First-principles data

| compound | space group | system | method | remark | atomic volume [A^3/atom] | measured |
|---|---|---|---|---|---|---|
| orthorhombic Sc₂Se₃ | Pnma | - | PBE0+SOC | - | 21.1 | - |
| orthorhombic TaVNi₆ | Cmmm | - | GGA-PBEsol | - | 11.4 | - |
| cubic ordered In₀.₇₅Ga₀.₂₅ | Pm3̄m | - | optPBE-vdW | - | 26.3 | - |
| monoclinic BiSbAlS₄Br | Cm | -2.4% equibiaxial strain in (001) | r2SCAN+D3(BJ)-ATM | - | 23.2 | - |
| rhombohedral Ca₃W₂O₉ | R3̄m | - | r2SCAN+D3(BJ)-ATM | - | 11.9 | - |
| tetragonal In₂Ga₂BAs₅ | I4̄m2 | +4.5% strain applied along the [110] axis | PET-OMAD-S (machine-learned potential) | - | 23.1 | - |
| trigonal BaCa₂P₂ | P3̄m1 | +1.5% strain applied along the [112̄0] axis | rev-vdW-DF2 | - | 31.1 | - |
| tetragonal ordered In₀.₅Al₀.₅S | I4/mcm | - | PET-OMat-S (machine-learned potential) | - | 23.7 | - |
| hexagonal BaLa | P6̄m2 | - | HSE06 hybrid DFT | - | 48.8 | - |
| Sr2CaAl3 | P4/mmm | - | r2SCAN meta-GGA | - | 29.0 | - |
| rhombohedral Sc₃In₂AgSe₈ | R3m | - | HSE06 hybrid DFT | - | 25.7 | - |
| monoclinic Sc₄TiO₈ | C2/m | +1.5% equibiaxial strain in (010) | rev-vdW-DF2 | - | 12.5 | - |
| tetragonal Hg₂GeSiBi₄ | I4̄ | - | PET-OMAD-S (machine-learned potential) | - | 33.9 | - |
| rhombohedral Ni₃AgAu₂In₆ | R3̄ | - | r2SCAN+SOC | - | 19.6 | - |
| orthorhombic SrCaZnGa | Amm2 | - | PET-OMat-S (machine-learned potential) | doubtful: it relaxed to a cell whose proportions differ from the given one's by over 8% | 29.3 | - |
| rhombohedral InBiO₃ | R3̄ | under 2 GPa | GGA-PBEsol | - | 14.0 | InBiO3 (Pna21) at ambient pressure: volume 13.99 Å³/atom (diffraction) |
| hexagonal BaAuAs | P6₃/mmc | - | r2SCAN meta-GGA | - | 27.8 | - |
| SrPtO3 | P6322 | - | r2SCAN+D3(BJ) | - | 15.2 | - |
| monoclinic Li₃CrMo₂O₆ | C2/m | - | r2SCAN meta-GGA | not the ground state; doubtful | 9.1 | - |
| FrBiBr6 | R-3 | +0.75% biaxial strain in the (11-20) plane | HSE06 hybrid DFT | - | 40.9 | - |
| orthorhombic ScIn₂AlN₄ | Cmmm | - | GGA-PBEsol | - | 11.3 | - |
| trigonal Ca₂Al₂Se₅ | P3̄m1 | - | HSE06+D3 | - | 26.0 | - |
| B4P2AsSb | P-4m2 | -1.5% uniaxial strain along [001] | GFN1-xTB (tight binding) | - | 13.2 | - |
| cubic Ba₂NiSbO₆ | Fm3̄m | - | PET-OMat-S (machine-learned potential) | - | 14.1 | - |